Computed values

[B3LYP] rock-salt ScN, (001) in-plane biaxial strain of +1.5%: calculated lowest direct band-gap energy E_dir = 2.437 eV [measured: unstrained ScN (rock-salt, Fm-3m): smallest direct gap 2.1 eV]
[PBE+D3(BJ)] monoclinic PbCdO2 (space group P21/m): formation enthalpy = -0.94 eV atom⁻¹
[MACE-MPA-0 (machine-learned potential)] rhombohedral Al2LuLaO6 (space group R32), (0001) in-plane biaxial strain of +2.4%: E_strain = 16.95 meV atom⁻¹, mean biaxial stress (tension positive) = 10.30 GPa
[DFT (PBE)] CaRuO2Se (space group P4/mmm), at 10 GPa: calculated electronic band gap = 0.00 eV
[MACE-MPA-0 (machine-learned potential)] monoclinic ZnMnCd2S4 (space group Cm): wavenumber of the lowest-lying optical phonon at the Brillouin zone centre (negative if imaginary) = 48.70 1/cm
[MACE-MPA-0 (machine-learned potential)] rhombohedral Hf2Si3C5 (space group R3m): elastic stiffness constant C11 = 190.0 GPa, elastic stiffness constant C12 = 77.92 GPa, elastic stiffness constant C13 = 66.60 GPa, elastic stiffness constant C33 = 233.2 GPa, elastic stiffness constant C44 = -26.95 GPa
[revPBE] monoclinic Zn2Mg2Se3Te (space group Cm): volume = 28.4 Å3/atom
[DFT (r2SCAN)] tetragonal ThSbS (space group P4/nmm), constrained to the ThSbSe lattice (remark: without LO-TO splitting): highest phonon wavenumber at q = 0 (without LO–TO splitting) = 229 1/cm
[DFT (PBE)] half-Heusler PtTiGe: wavenumber of the lowest-lying optical phonon at the Brillouin zone centre (negative if imaginary) = 189.1 1/cm, average high-frequency dielectric constant = 19.83, orientationally averaged refractive index in the long-wavelength limit = 4.454, refractive index difference ne − no = 0.000
[PBE+U] monoclinic Mn4ZnNiO8 (space group C2/m): lattice constant a = 20.11 Å, unit cell dimension b = 6.290 Å, c lattice constant = 5.146 Å, conventional-cell β = 100.5 °
[PET-OMat-S (machine-learned potential)] orthorhombic MnMgF4 (space group Cmmm): volume = 12.6 Å3/atom
[PBE+D3] orthorhombic Hg3NaO2 (space group Pmma): density of electronic states g(E) within roughly 0.4 eV on either side of the Fermi level = 0.391 states/eV per atom
[WC] Ge2SSe, 2D sheet: wavenumber of the lowest-lying optical phonon at the Brillouin zone centre (negative if imaginary) = -95.02 1/cm
[DFT (PBEsol)] tetragonal Pd2SnPr2 (space group P4/mbm), constrained to the Pr2SnGe2 lattice: mean nearest-neighbour distance = 2.853 Å, average Pd-site bond length (first coordination sphere) = 2.739 Å
[BLYP] cubic Ga4SbAs3 (space group P-43m): volume = 27.0 Å3/atom
[PBE+U] monoclinic ReFeO4 (space group C2/m): maximum local spin moment = 4.190 μB
[DFT-LDA] tetragonal PbSn3Se2Te2 (space group I4/mmm), (001) in-plane biaxial strain of +3% (remark: doubtful: the k-mesh, or the interpolation on it, may be too coarse): c lattice constant = 12.17 Å, mean nearest-neighbour distance = 3.034 Å, minimum first-shell distance around Se = 3.042 Å
[DFT (r2SCAN)] tetragonal V2TiBaO8 (space group I-4m2), external pressure of 1.5 GPa: calculated lowest direct band-gap energy E_dir = 1.859 eV
[DFT (PBEsol)] rhombohedral AlGaIn2O6 (space group R3), +2% [0001] uniaxial strain: me* = 0.23 m_0
[DFT (PBEsol)] ThAl2 (space group P6/mmm), -1.2% uniaxial strain along [0001]: wavenumber of the lowest-lying optical phonon at the Brillouin zone centre (negative if imaginary) = 154.7 1/cm
[DFT (PBEsol)] C15 ZrV2 (space group Fd-3m): volume = 15.9 Å3/atom [measured: volume 17.15 Å³/atom (diffraction)]
[DFT (r2SCAN)] tetragonal Sc2YP3 (space group P4/mmm): density of electronic states g(E) within roughly 0.4 eV on either side of the Fermi level = 0.091 states/eV per atom
[PET-OMat-S (machine-learned potential)] Al2AsSb (space group P3m1), +4.5% uniaxial strain along [1-100] (remark: without LO-TO splitting): highest phonon wavenumber at q = 0 (without LO–TO splitting) = 338 1/cm
[DFT-LDA] orthorhombic B4P2AsSb (space group Pmm2): volume = 13.2 Å3/atom
[GW (G0W0@LDA)] antifluorite Li2S (space group Fm-3m), (110) in-plane biaxial strain of +1.2%: calculated lowest direct band-gap energy E_dir = 5.857 eV
[DFT (PBE)] monoclinic InScY2N4 (space group Cm), -2.25% [100] uniaxial strain: orientationally averaged effective hole mass (harmonic average) = 0.615 m_0, E_strain = 6.273 meV atom⁻¹, stress along the uniaxial loading direction (positive for tension) = -6.429 GPa
[DFT (PBEsol)] Cs2Pt (space group P63/mmc) (remark: doubtful): volume = 35.4 Å3/atom
[DFT (PBE)] tetragonal SnF2 (space group P41212), (110)-plane biaxial strain: +2%, cell clamped out of plane: mean nearest-neighbour distance = 2.113 Å, minimum first-shell distance around Sn = 2.113 Å, longest Sn bond length in the first coordination shell = 2.371 Å
[DFT (PBE)] tetragonal Sb2AlP2As (space group I-4m2) (remark: without LO-TO splitting): highest phonon wavenumber at q = 0 (without LO–TO splitting) = 415 1/cm
[DFT (r2SCAN)] rhombohedral FeBiO3 (space group R3c), FM ordering: density of electronic states g(E) within roughly 0.2 eV on either side of the Fermi level = 0.240 states/eV per atom, spin polarisation near the Fermi level = -19.07 %, maximum local spin moment = 4.103 μB [measured: FeBiO3 (R3c): ordered moment 3.9 μB (for Fe, give or take 0.2, including the spin that spreads onto neighbouring oxygen, at 5 K, by inelastic neutron scattering, on a single crystal)]
[PBE+D3(BJ)] wurtzite AlN: volume = 10.5 Å3/atom [measured: volume 10.43 Å³/atom (diffraction)]
[PET-OMat-S (machine-learned potential)] rock-salt ScS: Hill shear modulus = 39.81 GPa, Young's modulus E in the Hill approximation = 105.1 GPa, elastic stiffness constant C11 = 219.5 GPa, elastic stiffness constant C12 = 36.29 GPa, elastic stiffness constant C44 = 21.01 GPa